Computed values

DFT (r2SCAN) run on cubic Nb3Pt(331) (Fm-3m, no. 225) finished: work function φ = 4.30 eV
DFT (r2SCAN) run on orthorhombic HfRh6Y5(100) (Immm, no. 71) finished: γ_surf = 1.40 J/m2
DFT (r2SCAN) run on Bi2Ga4O9 (P21212) finished: B_0 = 102 GPa; vs experiment: Bi2Ga4O9 (Pbam): bulk modulus 102 GPa (synchrotron powder XRD in diamond anvil cell)
r2SCAN+rVV10 run on hexagonal Nb3S6V (P6322, no. 182) (remark: the magnetic order is undecided) finished: net magnetization = 0.00 μB per atom
DFT (r2SCAN) run on orthorhombic AgAlCd2O4(010) (Pmn21, no. 31) finished: γ_surf = 0.79 J/m2
G₀W₀@r2SCAN run on cubic BaSnO3 (Pm-3m) finished: one-shot GW band gap = 3.11 eV; vs experiment: band gap 3.1 eV (perovskite)
RPBE run on rhombohedral BHf4N2(0001) (R-3m, no. 166) (remark: on (0001), next to Hf) finished: RPBE activation energy for CO* dissociation = 1.00 eV, DFT-RPBE transition state energy for dissociative chemisorption of CO = -1.81 eV, RPBE dissociative adsorption energy of CO (adjacent fragments) = -5.33 eV
hybrid DFT (HSE06) run on cubic rubidium aluminate (Fd-3m, no. 227) finished: calculated minimum direct band gap = 5.09 eV, bandgap calculated with spin–orbit coupling (SOC) = 5.09 eV
DFT (r2SCAN) run on tetragonal Ag8Al8Mg15SnTe32 (I-4, no. 82) finished: V/N = 32.6 Å³/atom
DFT (r2SCAN) run on tetragonal ordered FeGa0.2Al0.8(103) (P4/mmm, no. 123) finished: γ_surf = 1.73 J/m2
DFT (r2SCAN) run on ScRh2Sn2 (Pmmn) finished: net transport spin polarization along the majority-spin direction = 0.00 %, smallest principal value of the plasma frequency tensor = 2.59 eV, maximum plasma frequency over all directions = 4.50 eV, electron mean free path–resistivity product λρ_0 = 21.7 10⁻¹⁶ Ω m², ρλ along the best axis = 16.1 10⁻¹⁶ Ω m², resistivity × electron MFP, worst axis = 45.8 10⁻¹⁶ Ω m²
DFT (r2SCAN) run on monoclinic S2Sc4Se3 (C2/m, no. 12) finished: G = 45 GPa, modulus of elasticity = 109 GPa
DFT (r2SCAN) run on monoclinic Te8Ti5 (C2/m, no. 12) finished: largest site-resolved magnetic moment = 0.70 μB, μ_0M = 0.00 T, absolute spin polarisation at the Fermi level = 0.00 %, energy by which FM order is favored over the best competing order = -6 meV per magnetic atom
DFT (r2SCAN) run on monoclinic Cs8F48H8Hg7Mn(021) (Cm, no. 8) (remark: perhaps lowered by a distortion) finished: γ_surf = 0.23 J/m2
r2SCAN+rVV10 run on monoclinic O4WZr (P2/c, no. 13) finished: D_calc = 7.86 g/cc, formation energy with respect to competing phases = 223 meV/atom, atomization energy per atom = 7.05 eV atom⁻¹
r2SCAN+U+rVV10 run on monoclinic Cu8MnO32V7 (Cm, no. 8) (remark: the magnetic order is undecided) finished: net magnetization = 0.04 μB per atom
r2SCAN+rVV10 run on orthorhombic S3SnSr (Pnma, no. 62) finished: E_form = -1.34 eV atom⁻¹
a search for hops corrected in HSE06 (with a learned potential, which alone relaxed some or all structures) run on orthorhombic Ca3O12Si3Y2 (Pnma, no. 62), ion: Cu, by: interstitial, directions: 1 finished: copper interstitial migration energy along the most favorable pathway (HSE06) = 1.53 eV
DFT-PBEsol run on tetragonal Ir3Si (I4/mcm, no. 140) finished: V/N = 13.6 Å³/atom
r2SCAN+rVV10 run on orthorhombic STe2Y (Cmcm, no. 63) finished: V/N = 26.7 Å³/atom
r2SCANh run on tetragonal ordered Ag2Hg0.125Zn0.875SiSe4 (I-4, no. 82) finished: net magnetization = 0.00 μB per atom
DFT-PBEsol run on monoclinic Ag7Sn3 (P21/m, no. 11), compare: elements finished: V_0 (PBEsol) = 18.69 Å³/atom, E_f (PBEsol) = -0.022 eV atom⁻¹
r2SCAN+rVV10 run on rhombohedral AlSeSi (R-3m, no. 166) finished: surface V_Se formation energy = 4.06 eV
r2SCAN+rVV10 run on monoclinic silver antimony sulfide (C2/c, no. 15) finished: G = 12 GPa, modulus of elasticity = 31 GPa